Computed values

* cubic K₂CaMgF₆ (space group #225): LDA (remark: doubtful) directionally averaged hole effective mass (harmonic mean) 3.152 mₑ
* MgO (space group Fm-3m), +1.6% uniaxial strain along [001], other dimensions held: HSE06@PBE computed band-gap energy 6.32 eV; vs lab value: unstrained MgO (magnesia, Fm-3m): band gap 7.8 eV
* wurtzite GeC (space group P63mc): PBEsol computed band-gap energy 2.26 eV
* cubic sodium telluride (space group #225): PBEsol average volume per atom 31.8 Å³/atom; vs lab value: volume 32.60 Å³/atom (diffraction)
* tetragonal B₂PSb (space group #115): LDA average volume per atom 14.1 Å³/atom
* cubic strontium fluoride, ε_biax = -0.8% in the (001) plane: LDA (remark: without LO-TO splitting) top zone-centre optical mode 311 cm-1; vs lab value: unstrained SrF2 (fluorite, Fm-3m): highest zone-centre phonon 383 cm⁻¹ (300 K)
* rock-salt LaTe (space group Fm-3m), -1.5% biaxial strain in the (111) plane: r2SCAN density of electronic states g(E) within roughly 0.2 eV on either side of the Fermi level 0.671 states/eV per atom, mean carrier speed at the Fermi energy 6.583 10⁵ m/s, ΔE vs. the undeformed cell 2.017 meV atom⁻¹, direction-averaged in-plane stress σ_ip (positive for tension) -0.651 GPa
* cubic CoNi₃Al₄ (space group #229): SevenNet-0 (machine-learned potential) formation energy per atom -0.66 eV atom⁻¹
* alpha-germanium telluride (space group #160), at a pressure of 4.5 GPa: PBEsol Hill-averaged shear modulus G_H 48.05 GPa, aggregate Young's modulus Y (VRH) 116.7 GPa, single-crystal elastic constant C11 140.0 GPa, single-crystal elastic constant C12 27.09 GPa, single-crystal elastic constant C13 47.19 GPa, single-crystal elastic constant C33 94.25 GPa; vs lab value: GeTe (R3m) at ambient pressure: shear modulus 20 GPa (resonant ultrasound spectroscopy at room temperature), Young's modulus 50.9 GPa (resonant ultrasound spectroscopy at room temperature)
* alpha-quartz silica: HSE06@PBE computed band-gap energy 7.67 eV; vs lab value: band gap 9.0 eV (quartz, approximate)
* Cu4IBr3 (space group P-43m): PBEsol mass density 5.621 g/cm³, avg. NN distance r_NN 2.449 Å, lattice parameter along the a axis 5.682 Å, average bond length from Br to its 4 closest atoms 2.437 Å, average bond length from I to its 4 closest atoms 2.533 Å
* NaNO2 (space group Imm2), +0.75% shear strain between [010] and [100]: r2SCAN ΔE vs. the undeformed cell 0.033 meV atom⁻¹, τ 0.071 GPa
* hexagonal HfTaCu₂ (space group #187), at the lattice parameters of TiTaCu₂: r2SCAN+SOC computed band-gap energy 0.00 eV
* cubic AgCuAl₂ (space group #225): PET-OMat-S (machine-learned potential) (remark: doubtful: the cell is unstable against strain in DFT) single-crystal elastic constant C11 84.33 GPa, single-crystal elastic constant C12 107.3 GPa, single-crystal elastic constant C44 17.78 GPa
* hexagonal AgAl (space group #187): PBE density of electronic states g(E) within roughly 0.2 eV on either side of the Fermi level 0.258 states/eV per atom, mean carrier speed at the Fermi energy 9.910 10⁵ m/s
* anti-NiAs-type niobium nitride, ε_biax = -1% in the (0001) plane: SevenNet-0 (machine-learned potential) ΔE vs. the undeformed cell 2.372 meV atom⁻¹, direction-averaged in-plane stress σ_ip (positive for tension) -3.381 GPa